- orthorhombic K2Au2ZrTe4 [C222, #21], C222 configuration, 100% heteroatomic pairs: WC computed E_gap 0.87 eV
- monoclinic Zr2Ti3Ge4 [P21/c, #14], +2.4% biaxial strain in (001), no Poisson relaxation: r²SCAN N(E) within ~0.4 eV of EF 0.607 states/eV per atom, strain energy 19.28 meV atom⁻¹, average in-plane normal stress (+ tensile, − compressive) 7.321 GPa
- trigonal Zr2Au4Cd3 [P-3m1, #164]: PET-MAD-S 1.6 (machine-learned potential) elastic stiffness constant C44 18.38 GPa, νH 0.402, vL (polycrystal) 3.303 km/s, vt (polycrystal) 1.340 km/s, Debye temperature ΘD from the average sound velocity 167.9 K
- orthorhombic Mg3YTe4 [Cmmm, #65], +2% biaxial strain parallel to (001): GGA-PBEsol spectral reflectance at 589 nm 26.44 %, refractive index at a wavelength of 589 nm 3.095, k (589 nm) 0.248, refractive index at a wavelength of 193 nm 1.185, k (193 nm) 2.187
- rhombohedral K3TaSeTe3 [R3m, #160], uniaxial [0001] strain of -1%: MACE-MPA-0 (machine-learned potential) volume 39.5 Å3/atom
- Li4SiGeS6 [Cm]: HSE06 lattice parameter along the a axis 6.736 Å, b lattice parameter 11.45 Å, c 6.734 Å, D_calc 2.260 g/cm^3, mean nearest-neighbor separation 2.214 Å, β angle of the conventional unit cell 114.8 °
- rhombohedral Ir3Se4 [R-3m, #166]: r²SCAN+rVV10 N(E) within ~0.2 eV of EF 0.724 states/eV per atom
- KHgF3 [Pm-3m]: GGA-PBEsol volume 18.5 Å3/atom; vs observed: KHgF3 (Cmmm): volume = 17.15 Å³/atom (diffraction)
- orthorhombic Ti2NbCo4Ge4 [Immm, #71], -0.75% biaxial strain parallel to (010): GGA-PBEsol N(E) within ~0.4 eV of EF 0.737 states/eV per atom, strain energy 1.670 meV atom⁻¹, average in-plane normal stress (+ tensile, − compressive) -2.696 GPa
- tetragonal Hg2Zn5Se7 [I-4m2, #119]: GGA-PBEsol frequency of the lowest Γ-point optical mode (negative values denote imaginary frequencies) 14.01 cm^-1
- rhombohedral Pb2GeSi [R3m, #160]: r²SCAN N(E) within ~0.2 eV of EF 0.208 states/eV per atom
- cubic LiRhNiGa [F-43m, #216]: GGA-PBEsol incompressibility 155 GPa
- orthorhombic Ti3Rh2Cu2Al [Pmm2, #25], +2.4% biaxial strain in (001), no Poisson relaxation: r²SCAN mean nearest-neighbor separation 2.524 Å, minimum distance from Ti to its nearest neighbors 2.487 Å, longest Ti–neighbour distance in the first coordination sphere 3.170 Å
- Ti3MoCo2Si2Ge [Imm2]: HSE06 (remark: doubtful: it includes the strain energy of another functional's geometry) energy per atom referenced to the Pm atomic arrangement 2.114 meV atom⁻¹
- CuMo8 [I4/mmm], +1.5% uniaxial strain along [110], other dimensions held: r²SCAN mean nearest-neighbor separation 2.691 Å, minimum distance from Cu to its nearest neighbors 2.722 Å, longest Cu–neighbour distance in the first coordination sphere 2.742 Å
- Sn2Ge3C [Cm]: SevenNet-0 (machine-learned potential) (remark: doubtful: it relaxed to a cell whose proportions differ from the given one's by over 8%) formation energy per atom 0.41 eV/atom
- C12H36Br2P4Tc [I-42m]: rVV10 magnetization M 0.02 μ_B/atom
- MnO2 [Pnnm]: GGA-PBEsol N(E) within ~0.2 eV of EF 0.241 states/eV per atom, largest local spin magnetic moment μ_spin 2.423 μ_B; vs observed: MnO2 (rutile, P42/mnm): ordered moment = 2.34 μB (for Mn, neutron scattering)
- tetragonal titanium monosulfide [I41md, #109]: MACE-MPA-0 (machine-learned potential) elastic stiffness constant C44 78.16 GPa, νH 0.291, vL (polycrystal) 7.791 km/s, vt (polycrystal) 4.232 km/s, Debye temperature ΘD from the average sound velocity 572.4 K
- rhombohedral SnGe4 [R-3m, #166]: r²SCAN lattice parameter along the a axis 4.126 Å, c 51.38 Å, D_calc 5.384 g/cm^3, mean nearest-neighbor separation 2.511 Å
- orthorhombic Cd2Zn2SeTe3 [Amm2, #38]: HSE06 computed E_gap 1.34 eV
- La6SnPb2 [Amm2], on the lattice of La6GePb2: HSE06 N(E) within ~0.2 eV of EF 0.728 states/eV per atom
- trigonal PbZn7O8 [P3m1, #156], +4.5% biaxial strain parallel to (0001): GGA-PBEsol CBM effective mass 0.53 mₑ
- hexagonal PuGa2 [P6/mmm, #191]: r²SCAN formation energy per atom -0.59 eV/atom; vs observed: formation enthalpy = -189.9 kJ/mol (solution calorimetry)